Simulation summary

Q: What does GLLB-SC give for Sn3Ge3N8 in C2 ([100] axis strained uniaxially by +0.5%)?
A: The calculated lowest direct band-gap energy E_dir is 1.748 eV.

Task: estimate the PBE0 result for YYbAl2O6 in P-3m1 (remark: 4f levels left out).
Answer: calculated lowest direct band-gap energy E_dir 6.505 eV

Q: What does PBE0@PBE give for BaSrZrGeO6 in F-43m (lattice fixed to that of BaSrZrSnO6)?
A: The calculated lowest direct band-gap energy E_dir is 5.663 eV.

Task: estimate the HSE06+D3(BJ) result for In2AlN3 in P-3m1.
Answer: calculated lowest direct band-gap energy E_dir 2.324 eV

Q: What does optB88-vdW give for AlB5P6 in Amm2 (remark: doubtful: the gap is so narrow that the bands may be crossed or inverted)?
A: The calculated lowest direct band-gap energy E_dir is 0.386 eV.

Task: estimate the HSE06@PBE result for SnSi5Ge6 in Pm.
Answer: calculated lowest direct band-gap energy E_dir 0.855 eV

Q: What does GW (G₀W₀@PBE) give for LaScSb2O6 in R3m?
A: The calculated lowest direct band-gap energy E_dir is 4.939 eV.

Task: estimate the HSE06@PBE result for bismuth selenobromide (BiSeBr) in Pnma ([100] axis strained uniaxially by +1.6%).
Answer: calculated lowest direct band-gap energy E_dir 2.301 eV
Experiment gives BiSeBr (Pnma) a smallest direct gap of 1.54 eV (film, room-temperature photoluminescence peak).

Q: What does GW (G₀W₀@PBE) give for NaSnN in P63mc ([0001] axis strained uniaxially by -2%)?
A: The calculated lowest direct band-gap energy E_dir is 1.856 eV.

Task: estimate the HSE result for lanthanum zirconate pyrochlore.
Answer: calculated lowest direct band-gap energy E_dir 5.601 eV

Q: What does HSE06@PBE give for Ba2MgF6 in P-3m1?
A: The calculated lowest direct band-gap energy E_dir is 7.574 eV.

Task: estimate the GGA-PBEsol result for SnGe3Si2N8 in Pm (+2.4% uniaxial strain along [100]).
Answer: calculated lowest direct band-gap energy E_dir 2.040 eV

Task: estimate the mBJ result for CdHgZnSe3 in P3m1.
Answer: calculated lowest direct band-gap energy E_dir 1.051 eV

Task: estimate the rev-vdW-DF2 result for germanium selenide (GeSe) in P63mc.
Answer: calculated lowest direct band-gap energy E_dir 1.190 eV
In experiments on GeSe (Pnma), the smallest direct gap is 1.15 eV (single crystal, room-temperature absorption).

Q: What does DFT-LDA give for Mo2Se3Te in P3m1?
A: The calculated lowest direct band-gap energy E_dir is 1.113 eV.
Experimentally, Mo2Se3Te (alloy, P63/mmc) has an optical gap of 1.42 eV (1 layer, photoluminescence peak).

Task: estimate the rev-vdW-DF2 result for Ge4SSeTe2 in Pm ((001) in-plane biaxial strain of -0.8%) (remark: doubtful: the gap is so narrow that the bands may be crossed or inverted).
Answer: calculated lowest direct band-gap energy E_dir 0.495 eV

Q: What does HSE give for IGZO (InGaZnO4) in R3m ((0001) in-plane biaxial strain of +2.4%)?
A: The calculated lowest direct band-gap energy E_dir is 2.743 eV.
As measured, unstrained InGaZnO4 (R-3m) has a band gap of 3.27 eV (powder, optical gap).

Task: estimate the HSE result for Ga2AlAs3 in P3m1 ((10-10) in-plane biaxial strain of -0.8%).
Answer: calculated lowest direct band-gap energy E_dir 1.380 eV

Q: What does GGA-PBEsol give for frankdicksonite (barium fluoride)?
A: The calculated lowest direct band-gap energy E_dir is 6.952 eV.
As measured, it has a smallest direct gap of 11.0 eV (fluorite, single crystal, Γ15-Γ1 interband transition, above exciton peak, reflection spectra).

Task: estimate the GGA-PBEsol result for Cs2RbInF6 in Fm-3m.
Answer: calculated lowest direct band-gap energy E_dir 5.679 eV

Q: What does HSE06@PBE give for Ba2LaNbO6 in C2/m ((001) in-plane biaxial strain of -1.2%)?
A: The calculated lowest direct band-gap energy E_dir is 5.147 eV.

Q: What does PW91 give for KO4Br in I41/a?
A: The calculated lowest direct band-gap energy E_dir is 2.704 eV.

Task: estimate the HSE result for In4Ga4P5As3 in Cm ([010] axis strained uniaxially by +1.6%).
Answer: calculated lowest direct band-gap energy E_dir 1.001 eV

Q: What does GGA-PBE give for demicheleite-(Cl) (bismuth sulfochloride) in Pnma ((001) in-plane biaxial strain of -1.5%)?
A: The calculated lowest direct band-gap energy E_dir is 1.950 eV.
Measurements on unstrained BiSCl (SbSI type, Pnma) find a band gap of 1.89 eV.

Q: What does HSE give for KLiTe2 in P63/mmc (external pressure of 1.5 GPa)?
A: The calculated lowest direct band-gap energy E_dir is 0.599 eV.

Q: What does HSE06@PBE give for Sn2SbS2Br3 in Cmc21 (on the lattice of Sn2SbS2I3)?
A: The calculated lowest direct band-gap energy E_dir is 1.483 eV.

Task: estimate the HSE06@PBE result for InGaAl2N4 in P-6m2 (at 4 GPa).
Answer: calculated lowest direct band-gap energy E_dir 3.066 eV

Q: What does WC give for 6H-silicon carbide in P63mc (P63mc configuration 2 prior to optimization)?
A: The calculated lowest direct band-gap energy E_dir is 3.055 eV.
Experiment gives SiC (cubic, F-43m) a smallest direct gap of 6.0 eV (300 K).

Q: What does PBE+D4 give for Ga2AlP3 in P3m1 ((0001) in-plane biaxial strain of -1.2%)?
A: The calculated lowest direct band-gap energy E_dir is 1.989 eV.

Q: What does HSE06+D3(BJ) give for InGaPAs in P3m1 (external pressure of 1 GPa)?
A: The calculated lowest direct band-gap energy E_dir is 0.731 eV.

Q: What does WC give for Ga2AlN3 in P-3m1?
A: The calculated lowest direct band-gap energy E_dir is 2.275 eV.
In experiments on Ga2AlN3 (alloy, P63mc), the band gap is 4.09 eV (film, photoluminescence peak).

Q: What does HSE06@PBE give for β-silicon nitride in P63/m ([0001] axis strained uniaxially by +0.75%)?
A: The calculated lowest direct band-gap energy E_dir is 5.921 eV.
In the lab, unstrained Si3N4 (c (cubic), Fd-3m) shows a band gap of 4.8 eV.